* ordered Sc<sub>0.125</sub>Al<sub>0.875</sub>N (Pm): PET-OMAD-S+D3(BJ) (machine-learned potential) volume per atom 10.7 A^3/atom
* ordered In<sub>0.75</sub>Al<sub>0.25</sub> (P4/mmm): GGA-PBE volume per atom 24.9 A^3/atom
* RuIr3Ni2Si3 (P3m1): MACE-MPA-0 (machine-learned potential) volume per atom 14.4 A^3/atom
* ordered In<sub>0.75</sub>Ga<sub>0.25</sub>N (P3m1), ε<sub>biax</sub> = -0.5% in the (0001) plane: GFN1-xTB (tight binding) volume per atom 16.0 A^3/atom
* V<sub>2</sub>TaTiC<sub>4</sub> (P2/c), ε<sub>biax</sub> = -1.5% in the (100) plane: GGA-PBE volume per atom 9.6 A^3/atom
* V<sub>2</sub>Ir<sub>3</sub>Cu<sub>3</sub> (P-4m2): GGA-PBEsol volume per atom 12.8 A^3/atom
* D022 TiAl<sub>3</sub>: EAM (force field) (remark: doubtful: it relaxed to a cell whose proportions differ from the given one's by over 8%) volume per atom 17.1 A^3/atom
* PbSiGe2 (Pmm2): GGA-PBEsol volume per atom 26.0 A^3/atom
* TaTi<sub>2</sub>C<sub>2</sub>Si (P-6m2), uniaxial [11-20] strain of +0.8%: SevenNet-0 (machine-learned potential) volume per atom 12.4 A^3/atom
* L12 Cu3Al (Pm-3m): GGA-PBEsol volume per atom 12.0 A^3/atom
* NbNiSi (F-43m), under an applied pressure of 1.5 GPa: LDA volume per atom 14.3 A^3/atom
* ordered Hf<sub>0.5</sub>Zr<sub>0.5</sub>O<sub>2</sub> (R-3m): SevenNet-0 (machine-learned potential) volume per atom 11.1 A^3/atom
* Ba<sub>2</sub>TiOF<sub>6</sub> (Cc), uniaxial [010] strain of -1.5%: GGA-PBEsol volume per atom 15.1 A^3/atom; vs experiment: unstrained Ba2TiOF6 (Cc): volume 15.49 Å³/atom (diffraction)
* D019 V<sub>3</sub>Sn: GGA-PBE volume per atom 15.6 A^3/atom; vs experiment: volume 15.99 Å³/atom (diffraction)
* Mg4YNbO8 (I-4): GGA-PBE volume per atom 14.5 A^3/atom
* ScBSb<sub>2</sub> (Pmma): rev-vdW-DF2 volume per atom 21.8 A^3/atom
* KAgBrI (R3m), under an applied pressure of 1.5 GPa: MACE-MPA-0+D3(BJ) (machine-learned potential) volume per atom 30.0 A^3/atom
* Ag<sub>3</sub>In<sub>4</sub> (I4/mmm), ε<sub>biax</sub> = +3% in the (001) plane: PET-OMat-S (machine-learned potential) volume per atom 22.6 A^3/atom
* AlGaB<sub>2</sub>P<sub>4</sub> (P-42m): LDA volume per atom 15.3 A^3/atom
* ordered Sn<sub>0.25</sub>Si<sub>0.75</sub> (P-4m2): LDA volume per atom 22.9 A^3/atom
* WGeSi (C2/m): r²SCAN volume per atom 14.2 A^3/atom
* Hf<sub>2</sub>Ni<sub>2</sub>Sn (P4/mbm), uniaxial [001] strain of +1%: GGA-PBE volume per atom 17.0 A^3/atom
* cubic PbZrO<sub>3</sub>, under an applied pressure of 6 GPa: GGA-PBEsol volume per atom 13.8 A^3/atom; vs experiment: PbZrO3 (Pbam) at ambient pressure: volume 14.27 Å³/atom (100 K, diffraction)
* B20 CoSi (P213): GFN1-xTB (tight binding) volume per atom 11.5 A^3/atom
* HfTiN (Pmn21), +0.8% uniaxial strain along [010]: PET-OMat-S (machine-learned potential) volume per atom 14.0 A^3/atom
* rock-salt TaC: r2SCAN+D3(BJ)-ATM volume per atom 11.0 A^3/atom; vs experiment: volume 11.04 Å³/atom (diffraction)
* SnO<sub>2</sub> (P4<sub>2</sub>/nmc): r2SCAN+rVV10 volume per atom 11.3 A^3/atom; vs experiment: SnO2 (P42/mnm): volume 11.92 Å³/atom (diffraction)
* MgCdF4 (Cmmm), +3% biaxial strain in the (010) plane: GGA-PBE volume per atom 14.3 A^3/atom
* PdNi<sub>3</sub>Ge<sub>2</sub>Si<sub>2</sub> (Pm), ε<sub>biax</sub> = +1.5% in the (010) plane: GGA-PBE volume per atom 13.8 A^3/atom
* tetragonal ZrO<sub>2</sub>, ε<sub>biax</sub> = -0.75% in the (110) plane: rigid-ion Morse (force field) (remark: doubtful) volume per atom 10.9 A^3/atom; vs experiment: unstrained ZrO2 (P42/nmc): volume 11.13 Å³/atom (diffraction)
* Fe2CoNi (P4/mmm): EAM (force field) volume per atom 11.5 A^3/atom
* SrGeTi2O6 (P4mm): MACE-MPA-0 (machine-learned potential) (remark: doubtful: it relaxed to a cell whose proportions differ from the given one's by over 8%) volume per atom 14.1 A^3/atom